Calculated properties

orthorhombic SnPbZrTiO6 (Imm2), ε_biax = -2.4% in the (001) plane
functional: DFT-PBEsol
remark: doubtful: the cell isn't fully relaxed
atomic volume: 13.5 Å³ per atom

rhombohedral LaCuNCl (R3m), at 1.5 gigapascals
functional: DFT-PBE
atomic volume: 22.9 Å³ per atom

BaSrSn (Imm2)
functional: MACE-MPA-0 (machine-learned potential)
atomic volume: 43.1 Å³ per atom

trigonal B2NP (P3m1)
functional: GFN1-xTB (tight binding)
atomic volume: 10.0 Å³ per atom

trigonal palladium ditelluride (P-3m1), at 6 gigapascals
functional: DFT-PBE
atomic volume: 23.1 Å³ per atom
measured: PdTe2 (P-3m1) at ambient pressure: volume = 23.90 Å³/atom (113 K, diffraction)

tetragonal Y3Al2 (P42/mnm), +2.4% [001] uniaxial strain
functional: SevenNet-l3i5 (machine-learned potential)
remark: doubtful: this method may have relaxed the cell to another structure than the given one
atomic volume: 26.3 Å³ per atom

2H-tin disulfide (P-3m1), at 3 gigapascals
functional: PET-MAD-S 1.6+D3(BJ) (machine-learned potential)
atomic volume: 21.3 Å³ per atom

tetragonal FeCo2Pd (P4mm), ε_biax = +1.2% in the (110) plane
functional: DFT-PBE
atomic volume: 12.5 Å³ per atom

ZrPtS4 (P2/m), +0.75% biaxial strain in the (100) plane
functional: r2SCAN+D3(BJ)
atomic volume: 20.7 Å³ per atom

orthorhombic SrCaSn2O6 (Pmma), Pmma ordering, 33% unlike pairs
functional: DFT (LDA)
atomic volume: 12.6 Å³ per atom

tetragonal KNi2PBr (I4mm)
functional: DFT-PBE
atomic volume: 20.5 Å³ per atom

orthorhombic Hf3ZrO8 (Pmm2), at 6 gigapascals
functional: DFT-PBE
atomic volume: 10.8 Å³ per atom

monoclinic PtRuGeSi (P21)
functional: DFT-PBE
atomic volume: 14.4 Å³ per atom

WMoSe4 (P21/m), +2.4% uniaxial strain along [100]
functional: DFT (LDA)
atomic volume: 20.3 Å³ per atom

rhombohedral Ta2MoCo9 (R-3m), +1.6% [0001] uniaxial strain
functional: EAM (force field)
atomic volume: 12.3 Å³ per atom

γ-TiCu (P4/nmm), -1.5% [110] uniaxial strain
functional: PET-OMat-S (machine-learned potential)
atomic volume: 14.3 Å³ per atom
measured: unstrained TiCu (P4/nmm): volume = 14.22 Å³/atom (diffraction)